At the PET-OMAD-S+D3(BJ) (machine-learned potential) level, MoWS₄ [Pmma] shows a ΔHf of -1.06 eV/atom.
At the r²SCAN+D3(BJ) level, a nanosheet of In₄TeSeS₂ [Cm] (layer count 1) shows a ΔHf of -0.59 eV/atom.
According to r2SCAN meta-GGA, cubic silver(I) oxide (remark: doubtful: it includes the strain energy of another functional's geometry) has a ΔHf of -0.14 eV/atom. In the lab, Ag2O (Pn-3m) shows a formation enthalpy of -31 kJ/mol, or -0.107 eV/atom (298 K, Kubaschewski thermochemical tables).
According to DFT (PBEsol), PtRu [P-6m2] has a ΔHf of 0.12 eV/atom.
At the DFT (PBEsol) level, NiCoGeSi [Pmn2₁] shows a ΔHf of -0.48 eV/atom.
According to DFT (PBE), Ga₃CaSi [I4mm] has a ΔHf of -0.28 eV/atom.
At the DFT (PBE) level, Na₂HCl [R-3m] (remark: doubtful: it includes the strain energy of another functional's geometry) shows a ΔHf of -0.97 eV/atom.
According to DFT (PBEsol), Zn₄MgCdO₆ [R3] has a ΔHf of -1.60 eV/atom.
According to DFT (PBEsol), AlIn₄As₄Sb [I-4] has a ΔHf of -0.21 eV/atom.
According to WC, SnGe2SSe2 [P3m1] (remark: doubtful: it includes the strain energy of another functional's geometry) has a ΔHf of -0.31 eV/atom.
At the DFT (PBE) level, B1 indium nitride (remark: doubtful: it includes the strain energy of another functional's geometry) shows a ΔHf of 0.33 eV/atom. Experimentally, InN (P63mc) has a formation enthalpy of -17 kJ/mol, or -0.09 eV/atom.
According to SCAN, ReCrCaSrO₆ [F-43m] (remark: doubtful: it includes the strain energy of another functional's geometry) has a ΔHf of -2.60 eV/atom.
At the BLYP+D3(BJ) level, In₆SbAs₄P [Cm] shows a ΔHf of -0.19 eV/atom.
According to DFT (PBE), Cr2AlAs [P21] (remark: doubtful: it includes the strain energy of another functional's geometry) has a ΔHf of -0.02 eV/atom.
According to PET-OMat-S (machine-learned potential), AgCu₃Co₄ [P-6m2] has a ΔHf of 0.25 eV/atom.
At the r2SCAN meta-GGA level, GaAlP2 [Pmc21] shows a ΔHf of -0.63 eV/atom.
At the PBE+D3(BJ) level, Al₃Ga₂P₂As₃ [Imm2] (remark: doubtful: it includes the strain energy of another functional's geometry) shows a ΔHf of -0.42 eV/atom.
According to DFT (PBE), Co₃SrBa₂O₆ [C2] (remark: doubtful: it includes the strain energy of another functional's geometry) has a ΔHf of -1.74 eV/atom.
According to DFT-LDA, Sn₃Ag₁₂Sb [Pmm2] has a ΔHf of 0.00 eV/atom.
At the r²SCAN+rVV10 level, Sc₂Ge₂Te₅ [P-3m1] shows a ΔHf of -0.76 eV/atom.
At the BLYP level, TiZrSi₂ [P2₁/m] (remark: doubtful: it includes the strain energy of another functional's geometry) shows a ΔHf of -0.57 eV/atom.
According to MACE-MPA-0 (machine-learned potential), La2TaNbO8 [P2] has a ΔHf of -3.35 eV/atom.
At the r2SCAN meta-GGA level, Ba3ZrTiSnO9 [Amm2] (remark: doubtful: it includes the strain energy of another functional's geometry) shows a ΔHf of -3.17 eV/atom.
According to r2SCAN meta-GGA, AlScB₂N₄ [Pm] (remark: doubtful: it includes the strain energy of another functional's geometry) has a ΔHf of -1.09 eV/atom.